In experiments on LiNbO3 (R3c), the band gap is 3.88 eV (UV absorption edge). According to PBE0@PBE, ilmenite-type LiNbO3 has a calculated bandgap energy of 6.61 eV.

According to r²SCAN, rhombohedral MnSnSe3 [R3, no. 146] has a density of states N(E) averaged over approximately E_F ± 0.2 eV of 0.424 states/eV per atom, a spin polarisation near the Fermi level of 38.67 % and a highest spin magnetic moment among all atomic sites of 4.247 μB.

According to GGA-PBE, cubic La2ScAlO6 [Fm-3m, no. 225] has an atomic volume of 12.2 Å³/atom.

Experiment gives LiHO (P4/nmm) a formation enthalpy of -484.93 kJ/mol (298.15 K). At the PBE+D3(BJ) level, orthorhombic LiHO [Pmc21, no. 26] shows a formation energy per atom of -1.60 eV per atom.

Experimentally, unstrained NiCo2S4 (spinel, Fd-3m) has a band gap of 0 eV (metallic, no gap). At the GGA-PBE level, cubic NiCo2S4 [Fd-3m, no. 227] (+3% [001] uniaxial strain) shows a calculated bandgap energy of 0.00 eV.

At the optB88-vdW level, In2B2N3As [Pmm2] (remark: doubtful: it includes the strain energy of another functional's geometry) shows a formation energy per atom of 0.52 eV per atom.

At the GGA-PBEsol level, tetragonal RuFe2Ni [P4/mmm, no. 123] (+3% strain along [001], no Poisson relaxation) shows a mean nearest-neighbor separation of 2.474 angstrom, a shortest center-to-vertex distance in the Ru coordination polyhedron of 2.543 angstrom and a first-shell Ru bond distance (max.) of 2.676 angstrom.

According to GGA-PBE, B2 TiCu [Pm-3m, no. 221] (at the lattice parameters of TiRu) has a mean nearest-neighbor separation of 2.668 angstrom and an average distance from the Cu site to its 8 nearest neighbors of 2.668 angstrom.